Simulation summary

| compound | space group | case | experiment | method | remark | result |
|---|---|---|---|---|---|---|
| Sn₂SSe | Pmn2₁, no. 31 | (010) biaxial strain, ε = +1% | - | rev-vdW-DF2 | - | maximum first-shell bond length around tin 2.810 Å; relative change in the (010) interplanar spacing -0.556 % |
| In3GaP4 | I-43m | - | - | r²SCAN | - | average volume per atom 20.0 A^3/atom |
| CdZnS₂ | P4̄m2, no. 115 | - | - | PBE | - | directionally averaged hole effective mass (harmonic mean) 0.328 mₑ |
| Li₂H₂SeO₅ | P2₁, no. 4 | uniaxial strain ε = -2.4% along [001] | - | SCAN | doubtful | directionally averaged hole effective mass (harmonic mean) 5.965 mₑ |
| K2MnHgF6 | I4/mmm | - | - | PBE+U | - | unit-cell parameter a 6.262 Å; lattice constant c 8.841 Å |
| Y₂AlBN₄ | Cm, no. 8 | pressure: 7.5 GPa | - | PBE | - | effective mass of electrons 0.41 mₑ |
| MoSeTe | R3m, no. 160 | [11̄00]–[0001] shear strain: +4.5% | - | PW91 | - | directionally averaged hole effective mass (harmonic mean) 1.030 mₑ |
| SnGe₇SSe₇ | Pm, no. 6 | uniaxial strain ε = +1.5% along [001] | - | HSE06@PBE | - | theoretical minimum direct band gap 1.256 eV |
| HfTe2 | P-3m1 | at 2 GPa | - | PBE+D3(BJ) | - | volumetric strain -4.914 % |
| K₂ZrWCl₆ | P3̄m1, no. 164 | - | - | PBE | - | effective mass of electrons 0.09 mₑ |
| orthorhombic SiSe2 | Ibam | -0.5% biaxial strain in the (100) plane | - | rev-vdW-DF2 | - | directionally averaged hole effective mass (harmonic mean) 1.213 mₑ |
| B2 LuAu | Pm3̄m, no. 221 | (001) biaxial strain, ε = +1% | unstrained LuAu (Pm-3m): volume 21.35 Å³/atom (diffraction) | r²SCAN | - | average volume per atom 21.7 A^3/atom |
| Li₆PBi | P6̄m2, no. 187 | (0001) biaxial strain, ε = +1.5% | - | GW (G0W0 from PBE) | - | theoretical bandgap energy 0.93 eV |
| MoP | Fm-3m | - | - | PET-MAD-S 1.6 (machine-learned potential) | - | energy per atom referenced to the WC-type structure 708.8 meV/atom |
| MgSiN₂ | P6̄m2, no. 187 | - | - | PBE+D3(BJ) | - | average volume per atom 12.9 A^3/atom |
| VS₂ | Pnnm, no. 58 | - | - | r²SCAN | - | magnetic moment 0.34 μB/atom |
| ZrTiO4 | Cmmm | - | ZrTiO4 (alloy, Pbcn): band gap 3.65 eV (diffuse reflectance at room temperature) | RPBE | - | theoretical bandgap energy 2.13 eV |
| FeCo₂Pd | P4/mmm, no. 123 | - | - | LDA | - | near-Fermi-level density of states (DOS, window half-width ≈ 0.2 eV) 1.006 states/eV per atom; Fermi-surface average of vF 2.902 10⁵ m/s; spin polarisation near the Fermi level -47.16 %; maximum local spin moment 2.581 μB |
| Cd₅SSe₂Te₂ | R3m, no. 160 | - | - | r²SCAN+D3(BJ) | - | directionally averaged hole effective mass (harmonic mean) 0.253 mₑ |
| cubic Cs₂NaSbCl₆ | - | - | - | PET-MAD-S 1.6 (machine-learned potential) | - | average volume per atom 31.3 A^3/atom |
| Cs2AlGaS4 | C2 | -2.4% biaxial strain in the (001) plane | - | r²SCAN | - | theoretical minimum direct band gap 3.900 eV |
| Bi₂ScAlO₆ | P4/mmm, no. 123 | - | - | PBE | - | enthalpy of formation -1.99 eV per atom |
| Hf₅S₉Se | P3m1, no. 156 | - | - | PBE+D3(BJ) | - | directionally averaged hole effective mass (harmonic mean) 0.303 mₑ |
| GaAlO₃ | Cm, no. 8 | - | GaAlO3 (alloy, R-3c): band gap 6.45 eV (film, XPS energy-loss onset) | mBJ | - | theoretical bandgap energy 5.31 eV |